PBEsol run on NiPt2Ta [I4/mmm] finished: lowest optical-branch frequency at the BZ center (negative for an imaginary mode) = 121.1 1/cm
HSE06 run on ZnPb3SSe3 [Amm2], at 0.5 GPa finished: longest Pb–neighbour distance in the first coordination sphere = 3.341 Å, ΔV/V = -1.626 %
PBEsol run on Mn2Rh3Ge [P-3m1] finished: bulk modulus K = 218 GPa
OFR2 run on Ba2MnGa2O6 [R-3m] (remark: doubtful: it includes the strain energy of another functional's geometry) finished: ΔHf = -2.1 eV per atom
PBEsol run on Sr2Rh4NiP3 [P-4m2] finished: cell length a = 4.120 Å, unit cell dimension c = 9.635 Å, calculated density = 7.498 g/cm³, mean nearest-neighbor separation = 2.516 Å, shortest Rh nearest-neighbour distance = 2.325 Å, longest Rh–neighbour distance in the first coordination sphere = 2.430 Å
HSE06 run on Cd3Mg2Ba [P4/mmm] finished: mean density of states in a window of roughly ±0.2 eV centred on EF = 0.504 states/eV per atom
optB86b-vdW run on SnFeSi2 [Cmcm] (remark: doubtful: it includes the strain energy of another functional's geometry) finished: ΔHf = 0.0 eV per atom
rVV10 run on C4H12CuN2O4 [P21/c], at 0.5 GPa finished: total magnetic moment per atom = 0.0 μ_B/atom
MACE-MPA-0 (machine-learned potential) run on AgCa2SbS4 [Imma], Imma order with 46% unlike pairs finished: E − E(P2/m ordering) = 0.717 meV atom⁻¹
PBEsol+DMFT run on CoMo5Ti2 [Pmmm], +1% uniaxial strain along [100] finished: calculated energy band gap = 0.0 eV
HSE06 run on LaTaO4 [Pbca], -1.2% biaxial strain in the (001) plane finished: cell length a = 7.439 Å, length of lattice vector b = 7.803 Å, unit cell dimension c = 11.30 Å, calculated density = 7.774 g/cm³, mean nearest-neighbor separation = 2.034 Å, shortest Ta nearest-neighbour distance = 1.920 Å; vs experiment: LaTaO4 (Pbca): a = 7.464, b = 7.829, c = 11.218 Å (diffraction, on the paper's own axes)
r2SCANh run on SnF3Br [Pmmn] finished: calculated direct gap Eg,dir = 3.393 eV
MS0 run on SbPTe3 [C2/m] finished: mean density of states in a window of roughly ±0.2 eV centred on EF = 0.055 states/eV per atom
PBEsol run on Cu4Pd5 [I4/mmm] finished: bulk modulus K = 188 GPa
PET-MAD-S 1.6+D3(BJ) (machine-learned potential) run on CH2ClI [Pna21], at 4 GPa finished: volume per atom = 16 Å3/atom; vs experiment: CH2ClI (Pna21) at ambient pressure: volume = 20.71 Å³/atom (180 K, diffraction)
PBEsol+DMFT run on NiPt2Rh3Fe2 [Amm2] finished: largest screened d-shell local moment in the paramagnetic phase = 2.216 μ_B, maximum instantaneous local moment of a d shell = 2.621 μ_B